compound	space group	system	measured	method	result
Hg4Se3S	Pmn2_1	(110) surface	-	r²SCAN+rVV10	VBM depth below vacuum 5.49 eV
Ca2VO3	Immm	-	-	hybrid DFT (HSE06)	theoretical bandgap energy 0.41 eV
Be2Sr3O5	P2_1/c	-	-	DFT (r2SCAN)	high-frequency dielectric constant ε∞ (r2SCAN) 3.18
Al2AgAsSe2	I-4m2	-	-	r²SCAN+rVV10	ΔEf -0.65 eV atom⁻¹
Co2FeAl	Fm-3m	double counting: fixed, bands: r2scan, kelvin: 600	-	r²SCAN+DMFT at 600 K with a fixed double counting, paramagnetic, with an assumed rate for phonons	ρ(T = 600 K) calculated within DMFT 209 μΩ-cm
HgAg2GeSeS3	Pmn2_1	(110) surface	-	DFT (r2SCAN)	surface energy per unit area 0.18 J/m^2
α-Ga2O3	-	-	band gap = 5.1 eV (α, corundum)	r²SCANh	theoretical bandgap energy 4.57 eV
rhombohedral Sb2Se3	-	-	Sb2Se3 (Pnma): volume = 27.09 Å³/atom (diffraction)	r²SCAN+rVV10	average volume per atom 27.2 Å³ per atom
zinc-blende AlSb	-	-	-	r²SCAN+rVV10	maximum directional lattice thermal conductivity at room temperature from the Boltzmann transport equation with r2SCAN 56.30 W/(m K)
Mg2TeSe	R3m	-	-	hybrid DFT (HSE06)	theoretical lowest direct bandgap 2.63 eV
EuLi2GeS4	I-42m	temperature: 300, mass of: S, mass: 79.0	-	Boltzmann equation in r²SCAN, with S's mass set to 79	mean phonon Γ/ω at room temperature (r2SCAN BTE, atomic mass of one species altered) 1.82 %; coherence fraction κC/(κP + κC) at room temperature from r2SCAN BTE calculations with one element's mass modified 4.24 %; relative weight of four-phonon processes in the scattering of heat-conducting phonons at room temperature after changing the mass of one atomic species (r2SCAN Boltzmann transport) 9.9 %; mean free path Λ50 at which the normalized cumulative κ_lat reaches 0.5 (r²SCAN BTE, one element's mass modified, T = 300 K) 17.5 nm
OsRb2O2F4	I4/mmm	-	-	BSE on r²SCAN	X-ray linear dichroism (XLD) at the fluorine K edge 2.39 Mb; BSE core-exciton binding energy of the first F K-edge peak 2.3 eV
Zn2RuSc	I4/mmm	-	-	DFT (r2SCAN)	electrical resistivity due to phonon scattering at room temperature in the direction of highest conductivity (r²SCAN plus any spin-orbit coupling correction) 13.63 μΩ-cm
Ti6ON5	C2/m	wavelength: 633, thickness: 10	-	r²SCAN, from the optical spectrum	free-carrier plasma frequency ωp 4.88 eV
Zn2Ca4N	I4_1/amd	-	-	DFT (r2SCAN)	crystal density 3.07 g/cc; energy above the lowest-energy combination of other phases 43 meV atom⁻¹; cohesive energy (E_coh) 2.78 eV atom⁻¹; DOS(EF) 0.46 per eV per atom
defect chalcopyrite Ga2HgTe4	-	-	-	DFT (r2SCAN)	high-frequency dielectric constant ε∞ (r2SCAN) 9.88